RbZn2BO3Cl2 in No. 155 was studied in vdW-DF3-opt1, where its volume per atom equals 21.0 Å³/atom.
CsAlSi in No. 187 was studied in PBEsol, where its formation enthalpy equals -0.01 eV atom⁻¹.
Within HSE06, CaAl2B2O7 in R32 is found to have a theoretical band gap Eg of 6.51 eV.
Ru3Al2Si in P4/mmm was studied in HSE06, where its formation enthalpy equals -0.90 eV atom⁻¹.
Within PET-OMat-S (machine-learned potential), ordered BeSiP1.5Sb0.5 in No. 5 is found to have a formation enthalpy of -0.23 eV atom⁻¹.
ScAl3N4 in P3m1 (+0.5% biaxial strain in the (0001) plane) was studied in LDA, where its theoretical lowest direct bandgap equals 3.009 eV.
Within PBEsol, TiO2 in No. 154 is found to have a formation enthalpy of -3.04 eV atom⁻¹. Experiment gives TiO2 (rutile, P42/mnm) a formation enthalpy of -225 kcal/mol (298 K).
Within MACE-MPA-0 (machine-learned potential), SnHg2MgTe4 in I-4 is found to have a lowest q = 0 optical phonon frequency ν_opt (minus sign if imaginary) of 14.89 cm^-1.
Within r²SCAN, SrYAgSe3 in C2/m is found to have a theoretical band gap Eg of 1.10 eV.
Within PBEsol, ZrMoCN in No. 174 is found to have an electronic density of states near the Fermi level (within about 0.4 eV) of 0.466 states/eV per atom, a GH of 107.3 GPa, a VRH-averaged elastic modulus E of 281.9 GPa, a C11 of 368.4 GPa, a C12 of 206.2 GPa and a C13 of 155.8 GPa.
Within optB86b-vdW, Ga2NP in No. 8 is found to have an electronic density of states near the Fermi level (within about 0.4 eV) of 0.075 states/eV per atom.
Within HISS, HfRh2Ga in No. 139 is found to have a volume per atom of 15.1 Å³/atom.
Co3RuGeSi3 in No. 146 was studied in r2SCAN+rVV10, where its volume per atom equals 11.5 Å³/atom.
Within r²SCAN, CuSi2P3 in No. 44 (under 3 GPa pressure) is found to have a lowest q = 0 optical phonon frequency ν_opt (minus sign if imaginary) of 94.12 cm^-1, a direction-averaged lattice contribution to the thermal conductivity at 300 K of 33.16 W/mK and an average lattice thermal conductivity of the isotopically pure crystal at 300 K of 33.74 W/mK.
Within HSE06, Cu3Ga3SiSe8 in P-4 is found to have a volume per atom of 22.8 Å³/atom.
Sn2P2Te5 in P-3m1 was studied in rSCAN (remark: doubtful: the gap is so narrow that the bands may be crossed or inverted), where its theoretical band gap Eg equals 0.09 eV.
Within PBEsol, ordered Cd0.5Hg0.25Zn0.25S in No. 160 (ε_[1-100] = +1%, uniaxial) (remark: without LO-TO splitting) is found to have a highest phonon wavenumber at q = 0 (without LO–TO splitting) of 320 cm^-1.
K3SeH in No. 221 was studied in LDA, where its volume per atom equals 24.4 Å³/atom.
Sc4C2SbTe in No. 187 was studied in SevenNet-0 (machine-learned potential), where its lowest q = 0 optical phonon frequency ν_opt (minus sign if imaginary) equals 61.26 cm^-1.
ordered NiSn1.25Ge0.75 in No. 215 (ε_[001] = +1.6%, uniaxial) was studied in LDA, where its theoretical band gap Eg equals 0.00 eV.
Lu3AgO6 in P-1 was studied in SevenNet-l3i5 (machine-learned potential), where its GH equals 62.21 GPa, its VRH-averaged elastic modulus E equals 163.4 GPa, its Poisson's ratio from the Hill-averaged bulk and shear moduli equals 0.313, its vL (polycrystal) equals 4.969 km s⁻¹, its polycrystalline transverse sound velocity equals 2.591 km s⁻¹ and its θD^el equals 366.5 K.
MgIn2SiO6 in No. 146 was studied in MACE-MPA-0+D3(BJ) (machine-learned potential), where its formation enthalpy equals -2.35 eV atom⁻¹.
Within r²SCAN, BaAs2P in No. 12 is found to have a bulk modulus B of 42 GPa.
Within SevenNet-l3i5 (machine-learned potential), Ru3Zn2Si in No. 65 is found to have a GH of 52.66 GPa, a VRH-averaged elastic modulus E of 145.0 GPa, a Poisson's ratio from the Hill-averaged bulk and shear moduli of 0.377, a vL (polycrystal) of 5.335 km s⁻¹, a polycrystalline transverse sound velocity of 2.373 km s⁻¹ and a θD^el of 333.4 K.
CaC2-type SrC2 (-0.5% biaxial strain parallel to (100)) was studied in LDA, where its theoretical lowest direct bandgap equals 2.158 eV.
Within LDA, Hf2TiRh in P4/mmm (remark: doubtful) is found to have a Fermi velocity averaged over the Fermi surface of 2.672 10⁵ m/s.
Within MACE-MPA-0 (machine-learned potential), Y4BiP2Se in No. 10 is found to have a GH of 48.26 GPa, a VRH-averaged elastic modulus E of 119.2 GPa, a Poisson's ratio from the Hill-averaged bulk and shear moduli of 0.235, a vL (polycrystal) of 4.897 km s⁻¹, a polycrystalline transverse sound velocity of 2.884 km s⁻¹ and a θD^el of 324.4 K.
SnSi6C in No. 156 was studied in PBEsol (remark: without LO-TO splitting), where its highest phonon wavenumber at q = 0 (without LO–TO splitting) equals 580 cm^-1.
Within BLYP, Sc3Ni2Hg in No. 123 (remark: without LO-TO splitting) is found to have a highest phonon wavenumber at q = 0 (without LO–TO splitting) of 251 cm^-1.
ordered Mg0.25Zn0.75O in No. 139 was studied in HSE12, where its theoretical lowest direct bandgap equals 4.781 eV. Experimentally, Mg0.25Zn0.75O (alloy, wurtzite, P63mc) has a band gap of 3.8 eV (film, 300 K, optical absorption).
Within r2SCAN+D3(BJ), BaRaCaSeO6 in F-43m (on the lattice of BaRaCaTeO6) (remark: without LO-TO splitting) is found to have a highest phonon wavenumber at q = 0 (without LO–TO splitting) of 646 cm^-1.
TiCoNiZn in No. 22 was studied in HSE06 (remark: doubtful: the average over energy may be far from the value at the Fermi level itself, and can even change the other way), where its electronic density of states near the Fermi level (within about 0.4 eV) equals 0.330 states/eV per atom.